DFT results

With vdW-DF-cx, we obtain for TlPt2Se3 (P-3m1) a volume of 22.6 Å³/atom.
With r2SCAN, we obtain for Li2MgS2 (P3m1) a volume of 17.7 Å³/atom.
Calculations on Sc₂ZrCl₄ (C2/m) with r2SCAN yield a volume of 24.8 Å³/atom.
Calculations on Na₃CO₂I₃ (R3̄c) with PBE yield a volume of 37.3 Å³/atom.
Calculations on Cu₃Mg₄ZrO₁₂ (Im3̄) with r2SCAN yield a volume of 9.9 Å³/atom.
With r2SCAN, we obtain for SrYbF₄ (I4₁/amd) a volume of 15.2 Å³/atom.
With r2SCAN+rVV10, we obtain for HfMoI₇ (C2/m) a volume of 38.3 Å³/atom.
With PBE, we obtain for Eu₂Mn₂S₃I₂ (P3̄m1) a volume of 31.4 Å³/atom.
With r2SCAN, we obtain for Ce₄Rh₁₂Si (Im3̄m) a volume of 16.5 Å³/atom.
When AgBiTe2 (P-3m1) is measured, the volume is 29.89 Å³/atom (diffraction). Calculations on AgBiTe₂ (silver bismuth telluride) (R3̄m) with r2SCAN yield a volume of 29.6 Å³/atom.
Calculations on ScCrTe6 (R-3) with r2SCAN yield a volume of 32.4 Å³/atom.
Experimentally, Sc6RhTe2 (P-62m) has a volume of 22.00 Å³/atom (diffraction). With r2SCAN, we obtain for Sc₆RhTe₂ (P6̄2m) a volume of 22.1 Å³/atom.